First-principles data

formula	symmetry	case	theory	remark	result	experimental value
CuFeSe2	P-42m	platinum-for-copper substitution (6-fold site), 1 of 8 replaced	r2SCAN+rVV10	-	calculated widest gap near the Fermi level 0.250 eV; calculated gap between filled and empty levels 0.000 eV	-
WSSe	P-6m2	bismuth-for-selenium substitution, with 12.5% bismuth	HSE12	doubtful: the k-mesh, or the interpolation on it, may be too coarse	calculated widest gap near the Fermi level 0.474 eV	WSSe (P3m1): optical gap = 1.89 eV (film, 1 layer, 4 K, reflectance contrast and photoluminescence)
Ba3MgTaNbO9	P3m1	neutral native barium interstitial, 30-atom supercell	DD-PBE0	-	calculated widest gap near the Fermi level 2.261 eV; calculated gap between filled and empty levels 1.329 eV	-
Ag2GeS3	Cm	carbon-for-sulfur substitution (next to 2 Ag and 2 Ge), 1 of 18 replaced	HSE06 hybrid DFT	-	calculated widest gap near the Fermi level 1.086 eV; calculated gap between filled and empty levels 0.639 eV	Ag2GeS3 (Cmc21): optical gap = 2.04 eV (extrapolated as for an indirect gap, at an unstated temperature, by diffuse reflectance, on a polycrystalline sample)
Mg4Hg6Zn4SbTe13	P1	-	HSE06 hybrid DFT	-	calculated widest gap near the Fermi level 0.987 eV; calculated gap between filled and empty levels 0.000 eV	-
wolframite-type FeVO4	P2/c	neutral Fe vacancy, 24-atom cell	PBE0	not the ground state; doubtful: the cell isn't fully relaxed	calculated widest gap near the Fermi level 2.667 eV; calculated gap between filled and empty levels 2.667 eV; net spin moment of the cell 12 μB; largest spin moment on one atom 4.108 μB	undoped FeVO4 (P-1): optical gap = 2.1 eV
B5N2PAs2	Cm	-	DD-r2SCANH	-	calculated widest gap near the Fermi level 1.520 eV; calculated gap between filled and empty levels 1.520 eV	-
LiSb3O4Cl2	Amm2	magnesium-for-antimony substitution (site 1 of 3), 1 of 9 replaced	DFT (PBEsol)	-	calculated widest gap near the Fermi level 2.436 eV; calculated gap between filled and empty levels 0.000 eV	-
BaBi2O6	P-31m	-	DD-r2SCANH	-	calculated widest gap near the Fermi level 3.784 eV; calculated gap between filled and empty levels 3.784 eV	optical gap = 2.6 eV (diffuse reflectance)
In2GaN3	P31m	neutral In vacancy (site 2 of 2), 36-atom cell	HSE12s	-	calculated widest gap near the Fermi level 0.440 eV; net spin moment of the cell 3 μB; largest spin moment on one atom 0.577 μB	-
RbK2P	Fm-3m	-	rMS-RPBEl	-	calculated widest gap near the Fermi level 1.212 eV; calculated gap between filled and empty levels 1.212 eV	-
RbGaF3	P1	-	LC-ωPBE	-	calculated widest gap near the Fermi level 11.45 eV; calculated gap between filled and empty levels 11.45 eV	-
HgAl2S4	I-4	germanium-for-aluminum substitution (site 2 of 2), 1 of 16 replaced	TPSSh	-	calculated widest gap near the Fermi level 2.011 eV; calculated gap between filled and empty levels 0.698 eV; net spin moment of the cell 1 μB; largest spin moment on one atom 0.173 μB	-
K2PdF6	P-3m1	neutral potassium vacancy, 27-atom supercell	DFT-LDA	-	calculated widest gap near the Fermi level 2.015 eV; calculated gap between filled and empty levels 0.000 eV	-
K2NiF4-type Ca2SiO4	-	nickel-for-calcium substitution, with 10% nickel	revPBE0	-	calculated widest gap near the Fermi level 4.948 eV; calculated gap between filled and empty levels 4.948 eV; net spin moment of the cell 2 μB; largest spin moment on one atom 1.762 μB	-
InGa3Al4P8	R3m	-	DFT-LDA	-	calculated widest gap near the Fermi level 1.078 eV; calculated gap between filled and empty levels 1.078 eV	-
GaAlBP3	Cm	neutral gallium vacancy (site 2 of 2), 36-atom supercell	HSE06 hybrid DFT	-	calculated widest gap near the Fermi level 0.962 eV; calculated gap between filled and empty levels 0.000 eV	-
stannite Cu2HgSiTe4	-	lead-for-copper substitution, 1 of 10 replaced	HSE06 hybrid DFT	-	calculated widest gap near the Fermi level 0.626 eV; calculated gap between filled and empty levels 0.000 eV	-
YAgS2	C2/m	neutral sulfur vacancy (site 2 of 2), 32-atom supercell	HSE06 hybrid DFT	-	calculated widest gap near the Fermi level 2.268 eV; calculated gap between filled and empty levels 2.268 eV	-
In5NP2As2	Cm	neutral indium vacancy (site 3 of 5), 30-atom supercell	HSE06 hybrid DFT	doubtful: the moment doesn't fit the electron count, so bands are partly filled on this k-mesh	calculated widest gap near the Fermi level 0.317 eV; calculated gap between filled and empty levels 0.000 eV; net spin moment of the cell 0.504 μB; largest spin moment on one atom 0.104 μB	-
SrCaNI	P63mc	Te substituting for I, 1 in 8	r2SCANh	doubtful: a missing or small moment may come from starting with too little spin, or none	calculated widest gap near the Fermi level 2.769 eV; net spin moment of the cell 0.000 μB; largest spin moment on one atom 0.000 μB	-
SrSnO3	C2221	-	DD-r2SCANH	-	calculated widest gap near the Fermi level 5.042 eV; calculated gap between filled and empty levels 5.042 eV	SrSnO3 (Pnma): band gap = 4.0 eV (approximate value)
Si4Ge3Sn	Amm2	-	PBE0	-	calculated widest gap near the Fermi level 0.974 eV; calculated gap between filled and empty levels 0.974 eV	-
Ba3Fe3Si2TaO14	P321	neutral Ba vacancy, 46-atom cell	BEEF-vdW	not the ground state	calculated widest gap near the Fermi level 0.890 eV; calculated gap between filled and empty levels 0.890 eV	-
Fr2LaAgBr6	Fm-3m	Se substituting for Br, 1 in 18	HSE06 hybrid DFT	-	calculated widest gap near the Fermi level 3.234 eV; calculated gap between filled and empty levels 0.660 eV; net spin moment of the cell 1 μB; largest spin moment on one atom 0.325 μB	-
KGeH3	P21/m	indium-for-germanium substitution, 1 of 6 replaced	HSE06 hybrid DFT	-	calculated widest gap near the Fermi level 1.199 eV; calculated gap between filled and empty levels 1.199 eV; net spin moment of the cell 1 μB; largest spin moment on one atom 0.038 μB	-
MgCd2Hg2Te5	Cm	vanadium-for-cadmium substitution (site 2 of 2), 1 of 6 replaced	DFT (PBEsol)	doubtful: the moment doesn't fit the electron count, so bands are partly filled on this k-mesh	calculated widest gap near the Fermi level 0.272 eV; calculated gap between filled and empty levels 0.000 eV	-
GaPSe3Te	P1	-	TM	-	calculated widest gap near the Fermi level 1.109 eV; calculated gap between filled and empty levels 1.109 eV	-
In2MnZnF6	Fm-3m	aluminum-for-zinc substitution, 1 of 4 replaced	HISS	doubtful: the moment doesn't fit the electron count, so bands are partly filled on this k-mesh	calculated widest gap near the Fermi level 3.901 eV; calculated gap between filled and empty levels 0.000 eV; net spin moment of the cell 19.75 μB; largest spin moment on one atom 4.492 μB	-
Mg3Cd3Se4Te2	P1	neutral tellurium vacancy (next to 2 Cd and 2 Mg), 24-atom supercell	vdW-DF2	-	calculated widest gap near the Fermi level 0.986 eV; calculated gap between filled and empty levels 0.986 eV	-
HgZn5S3Se3	Pm	neutral sulfur-on-selenium antisite defect (site 3 of 3), 24-atom supercell	HSE06 hybrid DFT	-	calculated widest gap near the Fermi level 2.122 eV; calculated gap between filled and empty levels 2.122 eV	-
Ba3Ti2MnO9	P-3m1	neutral barium vacancy (site 1 of 2), 45-atom supercell	r2SCAN+rVV10	-	calculated widest gap near the Fermi level 1.957 eV; calculated gap between filled and empty levels 0.000 eV	-